crystal  symmetry  system  method  result  experimental value
AuCu9Ga2  P3m1  -  DFT-PBE  lattice parameter along the a axis 2.729 Å; unit-cell edge length c 25.11 Å; calculated density 9.313 g cm⁻³; average nearest-neighbor distance 2.589 Å; shortest Au–neighbor distance in the first coordination shell 2.729 Å; longest Au–X distance (X = first-shell neighbor) 2.793 Å  -
Hf3O8Zr  P-42m  (001) plane strained biaxially by +0.5%  DFT-PBEsol  lattice parameter along the a axis 5.061 Å; unit-cell edge length c 5.131 Å; calculated density 9.534 g cm⁻³; average nearest-neighbor distance 2.061 Å; longest O–X distance (X = first-shell neighbor) 2.089 Å; out-of-plane strain normal to (001) -0.212 %  -
C2Ge3Si  P3m1  -  rev-vdW-DF2  lattice parameter along the a axis 3.114 Å; unit-cell edge length c 11.05 Å; calculated density 4.831 g cm⁻³; average nearest-neighbor distance 2.027 Å  -
Bi2GeSb2Te7  P-3m1  (0001) plane strained biaxially by -0.5%  rev-vdW-DF2  lattice parameter along the a axis 4.326 Å; unit-cell edge length c 23.91 Å; calculated density 6.976 g cm⁻³; average nearest-neighbor distance 3.049 Å; shortest Te–neighbor distance in the first coordination shell 3.002 Å; longest Te–X distance (X = first-shell neighbor) 3.263 Å  -
Fe2CoPd2Ni3  Pmm2  -  DFT-PBE  lattice parameter along the a axis 3.659 Å; b lattice parameter 3.709 Å; unit-cell edge length c 7.290 Å; calculated density 9.392 g cm⁻³; average nearest-neighbor distance 2.535 Å  -
PdAs2  I4/mmm  +1.2% biaxial strain in the (001) plane  PBE+D3(BJ)  lattice parameter along the a axis 3.025 Å; unit-cell edge length c 11.25 Å; calculated density 8.270 g cm⁻³; average nearest-neighbor distance 2.707 Å; shortest Pd–neighbor distance in the first coordination shell 2.707 Å; longest Pd–X distance (X = first-shell neighbor) 3.025 Å  unstrained PdAs2 (pyrite, Pa-3): density = 7.94 g/cm³ (298 K)
NbSn2  Fddd  -1.2% uniaxial deformation along [001]  DFT-PBEsol  lattice parameter along the a axis 5.644 Å; b lattice parameter 9.843 Å; unit-cell edge length c 18.83 Å; calculated density 8.391 g cm⁻³; average nearest-neighbor distance 2.867 Å; shortest Nb–neighbor distance in the first coordination shell 2.831 Å  NbSn2 (Fddd): a = 5.648, b = 9.86, c = 19.127 Å (diffraction, on the paper's own axes); unstrained NbSn2 (Fddd): density = 8.08 g/cm³
N3NbTiZr  Imm2  (001) plane strained biaxially by -2.4%  DFT-PBEsol  lattice parameter along the a axis 3.017 Å; b lattice parameter 4.288 Å; unit-cell edge length c 9.517 Å; calculated density 7.392 g cm⁻³; average nearest-neighbor distance 2.127 Å; shortest Ti–neighbor distance in the first coordination shell 2.088 Å  -